Calculated properties

C14 Laves phase NbFe₂; revPBE; unit-cell parameter a: 4.822 Å; c: 7.961 Å [experiment: a = 4.834, c = 7.88 Å (hexagonal)]
chalcostibite CuSbS₂; PBE+D3; highest phonon frequency as q → 0 including the nonanalytic term: 347 cm⁻¹
monoclinic CuF2 (P21/c); vdW-DF2; heat of formation: -1.81 eV per atom [experiment: formation enthalpy -542.7 kJ/mol, or -1.875 eV/atom (298 K)]
LaB₆ (Pm3̄m); optB86b-vdW; heat of formation: -0.58 eV per atom [experiment: formation enthalpy -400 kJ/mol, or -0.592 eV/atom (cubic hexaboride)]
rock-salt NaCl (Fm3̄m), based on the r2SCAN crystal structure; QSGW with the vertex; calculated min. direct gap: 8.81 eV [experiment: band gap 8.5 eV (NaCl type)]
fluorite-type PbF₂; PET-OMat, harmonic, on a structure that the potential relaxed and DFT didn't (remark: without LO-TO splitting); ω_max(Γ): 237 cm⁻¹ [experiment: highest zone-centre phonon 257 cm⁻¹ (300 K, Raman scattering)]
double perovskite Ca₃WO₆; HSE06, corrected for spin-orbit coupling; heat of formation: -2.84 eV per atom [experiment: formation enthalpy -2930.5 kJ/mol (298 K)]
UAl₃ (Pm3̄m); AM05; unit-cell parameter a: 4.208 Å [experiment: a = 4.254 Å (ordered Cu3Au type)]
antiferroelectric KCN; PBE+D3 (remark: in the model cell's axes, which needn't be the real crystal's); c11: 27.6 GPa; c12: 3.4 GPa; c13: 20.3 GPa; c33: 41.1 GPa; c44: 2.2 GPa; c66: 4.0 GPa
monazite EuPO₄; r2SCANh; c33: 203 GPa; c44: 59.3 GPa; c66: 56.1 GPa
Pb₃Bi₂S₆ (Cmcm); revPBE+D3; heat of formation: -0.54 eV per atom
Cr₃B₄ (Immm); r²SCAN; volume: 8.2 Å³ per atom [experiment: volume 8.20 Å³/atom (diffraction)]
zinc-blende CuCl; B3LYP; heat of formation: -0.71 eV per atom [experiment: formation enthalpy -137.2 kJ/mol, or -0.711 eV/atom]
rock-salt SrSe, r2SCAN-D4 optimized structure; r²SCAN (remark: of the electrons alone, at long wavelengths); refr. index: 2.17; birefringence δ: 0.000 [experiment: refractive index 2.22 (at 589 nm)]
Sr(NO₃)₂ (Pa3̄); r²SCAN; c33: 48.0 GPa; c44: 19.4 GPa; c66: 19.4 GPa [experiment: C44 15.84 GPa (298 K)]
monoclinic CuMnO₂, structure optimized with r2SCAN+U; RPA (remark: Reuss's bound; only a stand-in for this quantity); bulk modulus B0: 115 GPa [experiment: bulk modulus 116 GPa (monoclinic distorted delafossite, powder, synchrotron XRD in diamond anvil cell)]
ZrCl₄ (P2/c); LAK; unit-cell parameter a: 6.331 Å; lattice constant b: 7.390 Å; c: 6.291 Å; unit-cell angle β: 109.47 ° [experiment: a = 6.361, b = 7.407, c = 6.256 Å (X-ray diffraction, on the paper's own axes)]
cadmoselite (CdSe), based on the r²SCAN-rVV10 crystal structure; B3LYP; calculated E_gap: 1.77 eV [experiment: band gap 1.75 eV (wurtzite, 298 K)]
inverse spinel CoFe₂O₄ (Imma); PBE+D3 (remark: D3 may have made this false); magnetic moment: 0.43 Bohr magnetons per atom [experiment: CoFe2O4 (inverse spinel, Fd-3m): saturation moment per atom 0.529 μB (extrapolated to 0 K)]
rhombohedral B₄C; revTPSS; calculated E_gap: 1.68 eV [experiment: band gap 2.09 eV (boron carbide, exact stoichiometry not stated; later revised value)]
α-Sb₅O₇I; HSE06, corrected for spin-orbit coupling; calculated min. direct gap: 3.49 eV [experiment: optical gap 3.3 eV (2MC, single crystal, 298 K, optical absorption edge)]
spinel Si₃N₄; PBE0; calculated E_gap: 5.54 eV [experiment: band gap 4.8 eV (c (cubic))]
K₂Cd(CN)₄ (Fd3̄m); PBE+D3; bulk modulus B0: 15 GPa
Ag₂Nb(S₂)(P₂S₆) (Pnma); vdW-DF2; unit-cell parameter a: 12.623 Å; lattice constant b: 27.683 Å; c: 7.070 Å [experiment: a = 12.219, b = 26.372, c = 6.752 Å (diffraction, on the paper's own axes)]